{"compound": "Al2As3In2Sb", "space_group": "R3m", "method": "GFN1-xTB (tight binding)", "average volume per atom [Å^3/atom]": 25.2}
{"compound": "SrAl2B2O7", "space_group": "R32", "method": "DFT-r2SCAN", "average volume per atom [Å^3/atom]": 14.0, "lab value": "volume = 13.84 Å³/atom (diffraction)"}
{"compound": "RuCoNi2Si8", "space_group": "P2/m", "system": "-4.5% biaxial strain in the (001) plane", "method": "PET-OMat-S (machine-learned potential)", "average volume per atom [Å^3/atom]": 13.2}
{"compound": "Cu2InO4Sc", "space_group": "P-3m1", "method": "DFT-PBE", "average volume per atom [Å^3/atom]": 13.6}
{"compound": "Al8CaEu", "space_group": "Cmmm", "method": "PET-OMat-S (machine-learned potential)", "average volume per atom [Å^3/atom]": 21.2}
{"compound": "FPTa", "space_group": "P3m1", "system": "under uniaxial strain of -1% in the [1-100] direction", "method": "PBE+D3(BJ)", "average volume per atom [Å^3/atom]": 16.4}
{"compound": "NbRu2Ti", "space_group": "P4/mmm", "system": "-1% biaxial strain parallel to (001)", "method": "MACE-MPA-0 (machine-learned potential)", "average volume per atom [Å^3/atom]": 15.2}
{"compound": "CoGe2Ni", "space_group": "Pmn21", "method": "BLYP", "average volume per atom [Å^3/atom]": 14.4}
{"compound": "AlO6Sb2Sc", "space_group": "Pmm2", "method": "DFT (LDA)", "average volume per atom [Å^3/atom]": 12.2}
{"compound": "L10 FeNi", "system": "under an applied pressure of 15 GPa", "method": "DFT (LDA)", "average volume per atom [Å^3/atom]": 9.8, "lab value": "FeNi (P4/mmm) at ambient pressure: volume = 11.49 Å³/atom (diffraction)"}
{"compound": "NbSe8Sn3", "space_group": "P-6m2", "method": "PBE+D3(BJ)", "average volume per atom [Å^3/atom]": 23.4}
{"compound": "Ca4GeBr4", "space_group": "P-43m", "method": "DFT (LDA)", "average volume per atom [Å^3/atom]": 32.8}
{"compound": "Cr3Si", "space_group": "Pm-3n", "system": "-2% biaxial strain parallel to (110)", "method": "DFT-r2SCAN", "average volume per atom [Å^3/atom]": 10.9, "lab value": "unstrained Cr3Si (Pm-3n): volume = 11.81 Å³/atom (diffraction)"}
{"compound": "Cr9Mg2Sm", "space_group": "P4/mbm", "method": "DFT-PBE", "average volume per atom [Å^3/atom]": 14.8}
{"compound": "NbO4V", "space_group": "Cmmm", "system": "under uniaxial strain of +1.2% in the [100] direction", "method": "MACE-MPA-0 (machine-learned potential)", "average volume per atom [Å^3/atom]": 11.7}
{"compound": "Al2AsGaSb2", "space_group": "P3m1", "system": "-2.25% biaxial strain parallel to (0001)", "method": "DFT-r2SCAN", "average volume per atom [Å^3/atom]": 26.0}
{"compound": "MnFe2Ru2Ni7", "space_group": "Pmmm", "method": "DFT-PBE", "average volume per atom [Å^3/atom]": 11.7}
{"compound": "CoInSn2", "space_group": "P-6m2", "method": "MACE-MPA-0 (machine-learned potential)", "average volume per atom [Å^3/atom]": 22.4}
{"compound": "BaS6SrZr2", "space_group": "P-6m2", "system": "under an applied pressure of 2 GPa", "method": "PET-OMat-S (machine-learned potential)", "average volume per atom [Å^3/atom]": 24.2}
{"compound": "Ag2AuCuIn", "space_group": "R3m", "system": "under an applied pressure of 4 GPa", "method": "DFT-r2SCAN", "average volume per atom [Å^3/atom]": 16.9}
{"compound": "AsIn2P", "space_group": "P3m1", "system": "+2% biaxial strain parallel to (0001)", "method": "DFT-PBEsol", "average volume per atom [Å^3/atom]": 27.5}
{"compound": "BiPPbZn2", "space_group": "P4mm", "method": "PET-OMAD-S (machine-learned potential)", "average volume per atom [Å^3/atom]": 24.7}
{"compound": "LaAgV2O6", "space_group": "P4/mmm", "system": "at 2 GPa", "method": "DFT-PBE", "average volume per atom [Å^3/atom]": 11.3}
{"compound": "tetragonal F2Sn", "system": "-1% biaxial strain parallel to (001)", "method": "DFT-PBEsol", "average volume per atom [Å^3/atom]": 17.1, "lab value": "unstrained F2Sn (P212121): volume = 18.11 Å³/atom (diffraction)"}